Computed values

Within DFT (r2SCAN), Os2HgO6 (Fd-3m) is found to have a largest atomic magnetic moment of 0.44 Bohr magnetons, a volume magnetization μ_0M of 0.00 T, a magnitude of the spin polarisation of the Fermi-level density of states of 0.0 % and a FM stabilisation energy against the most favourable competing order of -15 meV per magnetic atom. Within DFT (r2SCAN), Mn4Fe2Si3 (Amm2) is found to have a mass density of 6.15 g cm⁻³, an energy relative to the most stable decomposition products of 25 meV/atom, a cohesive energy of 4.35 eV per atom and a density of states at the Fermi level of 0.55 per eV per atom. Within hybrid DFT (HSE06), hexagonal lithium strontium phosphate is found to have a calculated minimum direct band gap of 6.36 eV, a mass density of 3.45 g cm⁻³ and an energy relative to the most stable decomposition products of 26 meV/atom. C5Cl5 (Cm) was studied in r²SCAN+rVV10, where its E_f equals 0.0 eV per atom. In experiments on C6Cl6 (P21/c), the formation enthalpy is -127.6 kJ/mol (298 K, quoted from CRC Handbook). CuRbCl4 (C2/c) was studied in r²SCAN+rVV10, where its net magnetic moment μ equals 0.0 μB/atom. Within DFT (PBE), MnVB2O6 (R-3) is found to have a calculated bandgap energy of 0.0 eV. Within DFT (PBE), NiPrO3 (Pnma) is found to have a volume of 11 Å^3/atom. Measurements on it find a volume of 11.09 Å³/atom (diffraction). Within linear response in PBEsol, Th3Si2 (P4/mbm) is found to have an electron-phonon coupling strength of 0.44. LuLaSe3 (Cmcm) was studied in r²SCAN+rVV10, where its E_f equals -2.3 eV per atom. ordered Cd0.5Zn0.5Te (I-42d) was studied in DFT (r2SCAN), where its volume equals 32 Å^3/atom. Within an optimally tuned hybrid (PBE-based), hexagonal lithium cadmium borate is found to have a tuned percentage of short-range HF exchange of 33.3 % and a mean-square spread of the Wannier orbital chosen for optimal tuning of 0.88 Å². Within r²SCAN+U, CoVO3 (Pnma) is found to have a mass density of 5.08 g cm⁻³ and an energy relative to the most stable decomposition products of 11 meV/atom. Within hybrid DFT (HSE06), SrGe2O5 (C2/c) is found to have a net magnetic moment μ of 0.0 μB/atom. cadmium iodide (R3m) was studied in r²SCAN+rVV10, where its volume equals 36 Å^3/atom. Measurements on CdI2 (R3m) find a volume of 35.47 Å³/atom (diffraction). Within r²SCAN+U, MnNaRbI4 (I-4) is found to have a volume of 44 Å^3/atom. Within hybrid DFT (HSE06), sodium magnesium hydride (Pnma) is found to have a calculated minimum direct band gap of 4.54 eV.